Computed values

Calculations on a (110) slab of Cs16ClF15 (space group No. 225) with DFT (r2SCAN) yield a surface energy γ of 0.16 J/m2.
Calculations on A15 V3Ge (space group No. 223) with DFT-PBEsol yield an atomic volume of 13.0 Å³/atom. As measured, it has a volume of 13.69 Å³/atom (diffraction).
With r2SCAN+rVV10, we obtain for In24RuAs7Se24 (space group No. 1) a B_0 of 36 GPa.
Calculations on Ni2Te (space group No. 164) with DFT (LDA) yield a magnetization M of 0.00 μB/atom.
Calculations on a (130) slab of CaMg2Pt (space group No. 63) with DFT (r2SCAN) yield a WF of 3.41 eV.
Calculations on Hf3Se4 (space group No. 176) with r2SCAN+rVV10 yield an elongation of the Wulff shape of 1.13, a flatness of the minimum-surface-energy crystal shape of 1, an area fraction of the dominant facet family in the Wulff shape of 49 %, an area-weighted mean surface energy from the Wulff construction of 0.91 J/m2, a formation energy E_f of 5 nm NPs of -1.215 eV/atom and an equilibrium morphology sphericity of 0.96.
Calculations on Ni2CrSe4 (space group Cm) with DFT (r2SCAN) yield an atomic volume of 18.0 Å³/atom.
Calculations on a (01-18) slab of Zr3TaC2N2 (space group No. 166) with DFT (r2SCAN) (remark: on (01−18), O next to Zr, H to C and Zr) yield a r²SCAN barrier height ΔE‡ for dissociating adsorbed H2O of 0.28 eV and a r2SCAN TS energy for H2O dissociation relative to the gas-phase molecule and clean surface of -0.491 eV.
Calculations on Ag2HfTe3 (space group No. 12) with r2SCAN+rVV10 yield a crystallographic density D_x of 7.82 g/cm3, a signed distance to the hull of all other phases (positive above) of 23 meV atom⁻¹ and an atomisation energy per atom of 3.93 eV/atom.
With DFT (r2SCAN), we obtain for a (12-32) slab of rhombohedral potassium niobate (space group No. 160) a surface energy γ of 0.99 J/m2.
With r2SCANh, we obtain for Ca7SnTa12O38 (space group P1) (no spin) a crystallographic density D_x of 6.59 g/cm3.
Calculations on Zn2BeO3 (space group Cmc21) with G₀W₀@r2SCAN yield a one-shot GW band gap of 4.67 eV.
With a hydrogen-like model (on r2SCAN+rVV10's band mass), we obtain for a Cu vacancy defect (Vac_Cu) in chalcopyrite copper aluminum ditelluride (remark: a hydrogen-like estimate) an acceptor ionisation energy (E_A − E_V) of 0.06 eV and a deepest defect energy level (above the VBM or below the CBM, whichever is closer) of 0.06 eV.
Calculations on Sm2As4O9 (space group No. 2) (element: As) with r2SCAN, with a core hole yield an average As 3d5/2 core-electron binding energy (CEBE) in the core-hole approach of 42.19 eV and a range of As 3d5/2 core-level binding energies across sites of 0.30 eV.
Calculations on a (001) slab of ScSiTe3 (space group No. 11) with r2SCAN+rVV10 yield a WF of 5.14 eV.
With DFT (r2SCAN), we obtain for Y16Bi15CuO48 (space group No. 1) an atomic volume of 16.1 Å³/atom.
With GW (G₀W₀@r2SCAN), we obtain for MgAl2O4 spinel (space group Fd-3m) a calculated band-gap energy of 8.80 eV.
With DFT (r2SCAN), we obtain for Ba6GeO8 (space group No. 225) an atomic volume of 20.2 Å³/atom.
With DFT (r2SCAN), we obtain for Ba2SiO4 (space group Pnma) a shear modulus of 25 GPa and a Young's modulus (Y) of 67 GPa.
Calculations on BaCaAg3 (space group No. 63) with DFT-PBEsol yield a shear modulus of 16 GPa and a Young's modulus (Y) of 43 GPa.
With DFT (r2SCAN), we obtain for Ca2ZnIrO6 (space group No. 14) a crystallographic density D_x of 6.24 g/cm3, a signed distance to the hull of all other phases (positive above) of -13 meV atom⁻¹ and an atomisation energy per atom of 5.00 eV/atom.
Calculations on Hf6C5O (space group No. 12) with DFT (r2SCAN) yield a magnetization M of 0.00 μB/atom.
With r2SCAN+rVV10, we obtain for CuRuO4 (space group Cmmm) an E_form of -0.91 eV/atom.
Calculations on the (100) surface of Cs3SbSe3 (space group P213) with r2SCAN+rVV10 yield an electron affinity (semilocal DFT) of 1.47 eV and a semi-local DFT ionization potential (IP) of 4.04 eV.